According to optB88-vdW, CsCuO in I4/mmm has a mean atomic volume of 25 A^3/atom. Experimentally, CsCuO (Ama2) has a volume of 25.60 Å³/atom (diffraction).

According to LDA (VWN), hcp Kr has a theoretical min. direct gap of 6.762 eV. Experiment gives Kr (solid, Fm-3m) a band gap of 11.7 eV (from Wannier series limit, n=2 and 3 lines, optical exciton series).

According to B1WC, BaAl$_{2}$PbO$_{6}$ in R-3 has a theoretical VBM–CBM gap of 4.1 eV.

According to TASK, Pd2In3 in P-3m1 has an optical reflectance for 589 nm light of 57.91 %, a n at 589 nm of 3.054, an Im(ñ) at 589 nm of 3.548, a n at 193 nm of 1.173 and an Im(ñ) at 193 nm of 1.904.

According to MACE-MPA-0 (machine-learned potential), NaYO2 in R-3m has a mean atomic volume of 14 A^3/atom. In experiments on NaYO2 (C2/c), the volume is 13.62 Å³/atom (diffraction).

At the r2SCAN level, CaZrWO6 in P312 shows a C44 of 45.55 GPa, a polycrystalline Poisson's ratio ν (Hill average) of 0.292, a longitudinal sound speed in the polycrystalline material of 5.683 km/s, a transverse acoustic velocity v$_{T}$ in polycrystalline form of 3.080 km/s and a Debye temperature (elastic) of 429.2 K.

At the Tersoff (force field) level, lonsdaleite Ge shows a mean atomic volume of 23 A^3/atom. Experiment gives Ge (Fd-3m) a volume of 22.64 Å³/atom (298 K, diffraction).

At the SCAN0 level, Ca$_{4}$Zr$_{3}$O$_{10}$ in I4/mmm shows a theoretical min. direct gap of 6.316 eV.

According to HLE16, Na$_{4}$BaAs$_{2}$ in R-3m ((10-10) biaxial strain, ε = +2%) has a m$_{e}$* of 0.18 m_0.

According to PBEsol, a two-dimensional (2D) nanosheet of TaMoS$_{2}$Se$_{2}$ (uniaxial strain of +2% parallel to the shortest primitive vector) has a density of electronic states g(E) within roughly 0.2 eV on either side of the Fermi level of 0.538 states/eV per atom, a strain energy of 4.170 meV per atom and a uniaxial stress (tension positive) of 2.096 N/m.

According to HSE06, In$_{4}$Al$_{2}$Sb$_{3}$As$_{3}$ in P-4m2 (+2.4% equibiaxial strain in (001), other strain components zero) has a theoretical min. direct gap of 0.205 eV and a median photon energy hν for optical transitions of 3.597 eV.

At the r2SCAN level, La$_{6}$HfNbBi$_{10}$ in P-31m shows a D$_{calc}$ of 9.721 g/cm3, an average nearest-neighbour interatomic distance of 3.155 angstrom, a lattice parameter a of 9.875 angstrom, a c of 6.461 angstrom and a mean distance d$_{avg}$ of the 8 nearest atoms from the Hf site of 3.070 angstrom.